First-principles data

[DFT (LDA)] BaSrCa₂Sn₂ (space group Pmn2₁), +1.8% shear strain between [001] and [100]: calculated Eg = 0.3 eV
[HSE06@PBE] ZrHf2SSe5 (space group P3m1), +1% uniaxial strain along [0001], other dimensions held: calculated Eg = 1.2 eV
[PBE0@PBE] 2H-SiC (space group P63mc), +2.4% biaxial strain in the (10-10) plane, other dimensions held: calculated Eg = 3.7 eV; vs experiment: unstrained SiC (2H, P63mc): band gap 3.3 eV (298 K, indirect, approximate)
[PBE0@PBE] MgZn₆O₇ (space group C2/m), +2.4% uniaxial strain along [010]: calculated Eg = 3.7 eV
[HSE06@PBE] t-Te: calculated Eg = 0.6 eV; vs experiment: band gap 0.33 eV (0 K)
[HSE06@PBE] SnWO₅ (space group Pmn2₁): calculated Eg = 2.5 eV
[hybrid DFT (HSE06)] Mg₂Cd₄Se₃Te₃ (space group P3m1), -2.4% uniaxial strain along [11-20]: calculated Eg = 1.2 eV
[hybrid DFT (HSE06)] Ba₂ZrTiO₆ (space group Fm-3m), started as R3m: calculated Eg = 3.9 eV; vs experiment: Ba2ZrTiO6 (alloy, Pm-3m): band gap 3.3 eV (diffuse reflectance)
[PBE+D3] willemite-II Si3N4 (space group I-43d): calculated Eg = 4.0 eV; vs experiment: Si3N4 (amorphous): band gap 5.0 eV (298 K)
[B3LYP] Li₃CuO₃ (space group P4₂/mnm), -3% biaxial strain in the (001) plane: calculated Eg = 3.1 eV; vs experiment: Li3CuO3 (phase not stated): band gap 0.88 eV (298 K, n-type)
[WC] NbMn (space group Cmmm): calculated Eg = 0.0 eV
[MS2] In₇BAs₈ (space group Pmm2): calculated Eg = 0.0 eV